[CHGNet 0.3.0 (machine-learned potential)] SiO2 (silicon dioxide) (P6_222, hexagonal): average volume per atom = 14.1 Å3/atom [experiment: volume = 13.23 Å³/atom (diffraction)]
[DFT-PBEsol] GaPO4 (gallium orthophosphate) (C222_1, orthorhombic), uniaxial strain ε = -0.8% along [010]: unit cell dimension a = 7.022 Å, unit-cell parameter b = 6.973 Å, unit cell dimension c = 6.960 Å, density = 3.210 g cm⁻³, nearest-neighbor distance averaged over all atoms = 1.589 Å, shortest P–X distance (X in the first shell) = 1.542 Å [experiment: GaPO4 (C2221): a = 6.988, b = 6.962, c = 6.877 Å (powder, diffraction, on the paper's own axes); unstrained GaPO4 (orthorhombic (pseudotetragonal), C2221): density = 3.26 g/cm³ (metastable modification, X-ray density)]
[DFT-PBEsol] Pb2HfTiO6 (Pmm2, orthorhombic), +1% isotropic strain within the (001) plane: lowest optical-branch frequency at the BZ center (negative for an imaginary mode) = -80.75 cm^-1
[DFT (LDA)] Ge3Si3N8 (Pm), -1.5% biaxial strain in the (100) plane, other dimensions held: harmonic mean of the directional hole effective masses = 1.528 m_0